PBEsol run on CoFe2Pd (P3m1) finished: Drude plasma energy ħω_p along the c axis = 4.375 eV, direction-averaged ρλ = 8.135 10⁻¹⁶ Ω m², basal-plane ρλ = 6.934 10⁻¹⁶ Ω m², (ρλ)_c = 12.44 10⁻¹⁶ Ω m²
LDA run on ClSbSn (P3m1), at a pressure of 4 GPa (remark: doubtful) finished: mean density of states in a window of roughly ±0.2 eV centred on EF = 0.346 states/eV per atom
PBE run on Ga2In2N3Sb (Pm) finished: atomic volume = 17 Å³/atom
PBE+U run on LiO4SbV (P4322) finished: computed gap between occupied and unoccupied bands at the sampled k-points (may overestimate the band gap, reported as 0 below 0.1 eV) = 1.00 eV
vdW-DF run on Ir3O8Rh (Cmmm) finished: bulk modulus = 240 GPa
PBE run on α-NaFeO2-type HfN2Sr finished: computed band gap Eg = 0.4 eV
PBE+D3(BJ) run on Na2Au2PbGe (Cm), +3% biaxial strain in the (001) plane finished: computed band gap Eg = 0.0 eV
PBEsol run on Mg4SSe2Te (Pm) finished: total (electronic + ionic) dielectric constant = 8
PBE+D3(BJ) run on Na2BiSbO6 (R3), +0.5% biaxial strain in the (0001) plane (remark: doubtful) finished: hole effective mass mh* harmonically averaged over directions = 5.564 m_e
SevenNet-0 (machine-learned potential) run on Ag4O5Te (P-1) finished: formation energy = -0.5 eV atom⁻¹
PBEsol run on CuPt-ordered InP0.5As0.5 finished: atomic volume = 27 Å³/atom
r²SCAN run on double perovskite Ba2CaIrO6 (remark: not the ground state; doubtful) finished: mean density of states in a window of roughly ±0.2 eV centred on EF = 0.916 states/eV per atom
GFN1-xTB (tight binding) run on Ge6SiSn5 (P3m1), under biaxial strain of +3% in the (11-20) plane finished: strain energy = 16.31 meV per atom, mean in-plane stress σ∥ (positive = tensile) = 3.129 GPa
PBE run on Al2GaN3 (Pm), uniaxial strain ∥ [010]: -0.5% finished: computed minimum direct band gap = 2.985 eV; vs measured: Al2GaN3 (alloy, P63mc): band gap 4.87 eV (film, optical transmittance and reflectance)
PBE run on HfO6RuSr2 (P4/mmm) finished: formation energy = -2.6 eV atom⁻¹
PBEsol run on ordered Sc0.75Al0.25N (R-3m) (remark: doubtful: the gap is so narrow that the bands may be crossed or inverted) finished: computed band gap Eg = 0.1 eV
PBEsol run on AlO8ScTa2 (P2), uniaxial strain ∥ [001]: +3% finished: maximum first-shell bond length around scandium = 2.126 Å, strain averaged over the two transverse directions = -0.846 %
PBE run on stishovite (SiO2) (P42/mnm) finished: computed band gap Eg = 4.9 eV; vs measured: optical gap 8.75 eV (single crystal, 290 K, optical absorption threshold)
GFN1-xTB (tight binding) run on ordered W0.5Mo0.5S0.75Se1.25 (P3m1) finished: atomic volume = 18 Å³/atom
PBE run on MoS2Se2V (P-6m2) finished: computed band gap Eg = 0.0 eV
PBE run on AgCuInPd3 (P3m1), lattice parameters set to Ni3AgCuIn values finished: mean density of states in a window of roughly ±0.2 eV centred on EF = 0.314 states/eV per atom
PET-OMat-S (machine-learned potential) run on titanium disilicide (Fm-3m) (remark: doubtful: the cell is unstable against strain in DFT) finished: second-order elastic constant C11 = 35.30 GPa, second-order elastic constant C12 = 128.6 GPa, second-order elastic constant C44 = 3.69 GPa
GW (G0W0@PBE) run on ordered W0.5Mo0.5Se2 (P-6m2) (remark: doubtful) finished: computed minimum direct band gap = 2.508 eV; vs measured: W0.5Mo0.5Se2 (alloy, P63/mmc): smallest direct gap 1.56 eV (optical absorption at room temperature)
PBE run on ordered In0.5Al0.5Sb (P-4m2), under biaxial strain of -0.75% in the (001) plane (remark: without LO-TO splitting) finished: maximum zone-center phonon frequency (no LO-TO splitting) = 302 1/cm
PBE run on ordered Cs2Hg0.5Cd0.5Te (R-3m), under biaxial strain of +2% in the (0001) plane finished: atomic volume = 49 Å³/atom
optB88-vdW run on BiSb3Se3Te3 (R3m) (remark: doubtful: the gap is so narrow that the bands may be inverted) finished: hole effective mass mh* harmonically averaged over directions = 0.215 m_e
PBE run on ordered Ga0.5Al0.5N (R3m) finished: ΘD (elastic) = 722.9 K
r²SCAN run on Zr2Ti2CN3 (R-3m), +1.5% biaxial strain in the (0001) plane finished: lattice strain perpendicular to the (0001) planes = -1.001 %
PBE0@PBE run on YInGa4Al2N8 (Pm), +1.2% uniaxial strain along [100] finished: computed band gap Eg = 3.3 eV
PBE run on MgMnO3 (R-3) (remark: not the ground state) finished: atomic volume = 10 Å³/atom
PBEsol run on H3KMn (Pm-3m), ↑↓↑↓ spin stacking of (111) planes finished: magnetic moment per atom = 0.0 μ_B/atom
PBE run on ordered Mg0.4Cd0.4Hg0.2Se (P3m1), under biaxial strain of +3% in the (11-20) plane finished: strain energy = 10.40 meV per atom, mean in-plane stress σ∥ (positive = tensile) = 2.007 GPa